First-principles data

## MnO3Cl in Cmc21
HSE06+D3 results
calculated band gap: 3.19 eV

## Cr₂GeO₆ in Pmn2₁
r2SCAN results
cell volume per atom: 9.4 A^3/atom

## Os₂WNb₅ in R3̄m, (112̄6) facet
r2SCAN results
specific surface energy: 3.13 J/m2

## cadmium diarsenide in I4₁22
HSE06 results
calculated direct gap E_g^dir: 1.50 eV
calculated band gap including spin-orbit coupling: 0.92 eV
crystal density: 5.69 g/cm³
energy above the convex hull of competing phases: 6 meV per atom
measured: band gap = 1.0 eV (298 K), density = 5.64 g/cm³ (tetragonal)

## WScC₂ in P6₃/mmc
r2SCAN results
ΔH_f: -0.49 eV per atom

## NiGd₄Ce₂O₁₂ in P1̄
HSE06 results
calculated band gap: 2.87 eV

## niobium mononitride in P4/nmm
r2SCAN results
calculated band gap: 0.00 eV
measured: NbN (phase not stated): band gap = 0 eV (a metal, no gap)

## magnesium thiogallate in I4̄2m
r2SCAN+rVV10 results
cell volume per atom: 21.6 A^3/atom
measured: MgGa2S4 (C2/c): volume = 20.81 Å³/atom (diffraction)

## Al₅SbAs₄ in I4̄
r2SCAN+rVV10 results
calculated band gap: 1.64 eV

## NiTe₃ in C2/m, (111) facet, NM calculation
r2SCAN+rVV10 results
remark: perhaps lowered by a distortion
specific surface energy: 0.28 J/m2

## Ge3Si in I-42d
HSE06 results
calculated band gap: 1.06 eV

## ZrScP₂ in P4/nmm
r2SCAN+rVV10 results
magnetic moment: 0.00 μB/atom